Calculated properties

Within DFT (PBEsol), CrFe$_2$ in Fmmm ((001) in-plane biaxial strain of +1%, no out-of-plane cell relaxation) is found to have a net magnetic moment μ of 0.00 μB per atom. As measured, CuAlS2 (I-42d) has an electron mass of 0.12 m_e (single crystal, exciton reflectivity analysis). CuAlS$_2$ in R$\bar{3}$m was studied in PBE+D3(BJ), where its average electron effective mass equals 0.39 m0. When GaN (P63mc) is measured, the volume is 11.52 Å³/atom (diffraction). Within DFT (PBE), GaN is found to have a volume of 11.8 Å³/atom. In experiments on PbTe (Fm-3m), the volume is 33.36 Å³/atom (120 K, diffraction). Within GFN1-xTB (tight binding), rock-salt PbTe in Fm-3m is found to have a volume of 30.2 Å³/atom. A 2D sheet of HfSSe (uniaxial strain ε$_{xx}$ = -0.8%, x ∥ shortest lattice vector) was studied in SCAN, where its E$_{vac}$ − E$_{VBM}$ equals 5.91 eV. Sr2ZrRuO6 in I4/m (+3.6% uniaxial strain along [100]) was studied in DFT (PBEsol), where its net magnetic moment μ equals 0.20 μB per atom. Within PET-MAD-S 1.6 (machine-learned potential), Nb$_4$CN$_3$ in P$\bar{3}$m1 (biaxial ε$_∥$ = -1.6%, (11$\bar{2}$0) plane) is found to have a volume of 10.6 Å³/atom. Within r2SCAN meta-GGA, gamma-TiH in P42/mmc (-1.2% biaxial strain in the (001) plane) is found to have a ⟨v$_F$⟩ of 2.782 10⁵ m/s, an energy relative to the unstrained structure of 1.895 meV per atom and an average in-plane stress (tensile positive) of -2.448 GPa.